Computed values

At the r²SCAN level, Co2Si2Sn [No. 164] shows a D_calc of 7.045 g cm⁻³, a mean nearest-neighbour distance of 2.273 Å, a unit-cell parameter a of 4.180 Å, a unit-cell edge length c of 4.559 Å and an average distance from the Sn site to its 6 nearest neighbors of 2.519 Å.
According to GGA-PBEsol, AlAuMnRu [No. 216] has a D_calc of 11.09 g cm⁻³, a mean nearest-neighbour distance of 2.644 Å, a unit-cell parameter a of 6.105 Å and an average distance from the Au site to its 8 nearest neighbors of 2.644 Å.
At the r²SCAN level, CaNiRuSi2 [I-4m2] shows a D_calc of 5.345 g cm⁻³, a mean nearest-neighbour distance of 2.487 Å, a unit-cell parameter a of 3.974 Å, a unit-cell edge length c of 10.07 Å and an average distance from the Ni site to its 4 nearest neighbors of 2.336 Å.
According to r²SCAN, In2B6N5P3 [P3m1] has a D_calc of 4.541 g cm⁻³, a mean nearest-neighbour distance of 1.753 Å, a unit-cell parameter a of 3.049 Å, a unit-cell edge length c of 20.78 Å and an average distance from the In site to its first coordination shell of 2.069 Å.
According to r²SCAN, CdMg5S4Te2 [No. 156] has a D_calc of 3.223 g cm⁻³, a mean nearest-neighbour distance of 2.533 Å, a unit-cell parameter a of 4.228 Å, a unit-cell edge length c of 20.55 Å and an average distance from the Mg site to its 4 nearest neighbors of 2.595 Å.
According to r²SCAN, AgBi3Se6 [No. 2] has a D_calc of 7.147 g cm⁻³, a mean nearest-neighbour distance of 2.712 Å, a unit-cell parameter a of 4.374 Å, a cell length b of 7.322 Å, a unit-cell edge length c of 9.141 Å and an average distance from the Se site to its first coordination shell of 2.735 Å.
According to r²SCAN, IrRh3 [No. 221] (+3% [001] uniaxial strain) has a D_calc of 14.85 g cm⁻³, a mean nearest-neighbour distance of 2.672 Å, a d_min(Ir–first shell) of 2.672 Å, a maximum distance from Ir to its first-shell neighbors of 2.724 Å and an avg. transverse strain εT of -0.839 %.
At the r²SCAN level, ordered Ba0.5Ca0.5MoN [No. 115] shows a D_calc of 5.770 g cm⁻³, a mean nearest-neighbour distance of 2.252 Å, a unit-cell parameter a of 3.940 Å, a unit-cell edge length c of 7.367 Å and an average distance from the Mo site to its 2 nearest neighbors of 2.028 Å.
At the r²SCAN level, Ga3AlAs4 [Cm] shows a D_calc of 4.786 g cm⁻³, a mean nearest-neighbour distance of 2.459 Å, a unit-cell parameter a of 13.53 Å, a cell length b of 4.015 Å, a unit-cell edge length c of 6.950 Å and a lattice parameter β (conventional cell) of 99.88 degrees.
At the GGA-PBEsol level, F3K2Rb [No. 71] shows a D_calc of 2.928 g cm⁻³, a mean nearest-neighbour distance of 2.571 Å, a unit-cell parameter a of 3.725 Å, a cell length b of 5.109 Å, a unit-cell edge length c of 13.15 Å and an average distance from the K site to its 5 nearest neighbors of 2.553 Å.
According to r²SCAN, AlAuY4Zn2 [No. 166] has a D_calc of 6.416 g cm⁻³, a mean nearest-neighbour distance of 3.064 Å, a unit-cell parameter a of 5.067 Å, a unit-cell edge length c of 24.80 Å and an average distance from the Au site to its 8 nearest neighbors of 3.078 Å.
At the r²SCAN level, GeO2 [I41/amd] shows a D_calc of 5.602 g cm⁻³, a mean nearest-neighbour distance of 1.871 Å, a unit-cell parameter a of 3.706 Å, a unit-cell edge length c of 9.034 Å and a minimum pair distance r_min around Ge sites of 1.871 Å. Experimentally, GeO2 (amorphous, vitreous) has a density of 3.637 g/cm³ (298 K).
At the GGA-PBEsol level, AgNi4 [No. 166] shows a D_calc of 9.692 g cm⁻³, a mean nearest-neighbour distance of 2.454 Å, a unit-cell parameter a of 2.564 Å, a unit-cell edge length c of 30.94 Å and an average distance from the Ni site to its 12 nearest neighbors of 2.532 Å.
At the r²SCAN level, N4Nb2TaZr [No. 99] shows a D_calc of 9.679 g cm⁻³, a mean nearest-neighbour distance of 2.214 Å, a unit-cell parameter a of 3.113 Å, a unit-cell edge length c of 9.097 Å and an average distance from the Zr site to its 6 nearest neighbors of 2.246 Å.
At the r²SCAN level, CsKLi2Te4Zr [No. 3] shows a D_calc of 3.896 g cm⁻³, a mean nearest-neighbour distance of 3.010 Å, a unit-cell parameter a of 6.728 Å, a cell length b of 6.704 Å, a unit-cell edge length c of 8.035 Å and a lattice parameter β (conventional cell) of 112.2 degrees.
According to GGA-PBEsol, rhombohedral silver antimony telluride has a D_calc of 7.465 g cm⁻³, a mean nearest-neighbour distance of 2.967 Å, a unit-cell parameter a of 4.282 Å, a unit-cell edge length c of 20.37 Å and an average distance from the Sb site to its 6 nearest neighbors of 3.069 Å. In experiments on it, a = 4.295, c = 21.073 Å (neutron powder diffraction). In experiments on AgSbTe2 (Fm-3m), the density is 7.12 g/cm³ (composition possibly Ag19Sb29Te52).
According to r²SCAN, MoSi2 (molybdenum disilicide) [No. 123] has a D_calc of 5.153 g cm⁻³, a mean nearest-neighbour distance of 2.517 Å, a unit-cell parameter a of 4.045 Å, a unit-cell edge length c of 2.995 Å and an average distance from the Si site to its 6 nearest neighbors of 2.631 Å. In the lab, MoSi2 (I4/mmm) shows a density of 6.27 g/cm³.
According to r²SCAN, Sr2CdO2Br2 [C2/m] has a D_calc of 4.896 g cm⁻³, a mean nearest-neighbour distance of 2.455 Å, a cell length b of 4.031 Å, a unit-cell edge length c of 7.827 Å and a lattice parameter β (conventional cell) of 122.5 degrees.
At the r²SCAN level, NbPd2W [No. 47] shows a D_calc of 13.05 g cm⁻³, a mean nearest-neighbour distance of 2.731 Å, a unit-cell parameter a of 2.752 Å, a cell length b of 4.096 Å, a unit-cell edge length c of 5.527 Å and an average distance from the Pd site to its 12 nearest neighbors of 2.805 Å.
At the r²SCAN level, ScPdPtZn [F-43m] shows a D_calc of 10.84 g cm⁻³, a mean nearest-neighbour distance of 2.736 Å, a unit-cell parameter a of 6.319 Å and an average distance from the Pd site to its 8 nearest neighbors of 2.736 Å.
According to r²SCAN, Ru3Ti [No. 221] has a D_calc of 10.38 g cm⁻³, a mean nearest-neighbour distance of 2.708 Å, a unit-cell parameter a of 3.830 Å and an average distance from the Ru site to its 12 nearest neighbors of 2.708 Å.
At the r²SCAN level, GeN3Sr3 [No. 148] shows a D_calc of 4.732 g cm⁻³, a mean nearest-neighbour distance of 2.200 Å, a unit-cell parameter a of 9.676 Å, a unit-cell edge length c of 9.802 Å and an average distance from the Sr site to its 4 nearest neighbors of 2.613 Å. Measurements on it find a = 9.665 Å (single crystal, single-crystal X-ray diffraction).
At the r²SCAN level, ordered Si0.5Ge0.5 [No. 164] shows a D_calc of 3.917 g cm⁻³, a mean nearest-neighbour distance of 2.396 Å, a unit-cell parameter a of 3.907 Å, a unit-cell edge length c of 6.458 Å and a minimum pair distance r_min around Si sites of 2.379 Å.
According to r²SCAN, NTiZr2 [No. 71] has a D_calc of 5.994 g cm⁻³, a mean nearest-neighbour distance of 2.148 Å, a unit-cell parameter a of 3.326 Å, a cell length b of 4.082 Å, a unit-cell edge length c of 9.970 Å and an average distance from the Ti site to its 2 nearest neighbors of 2.041 Å.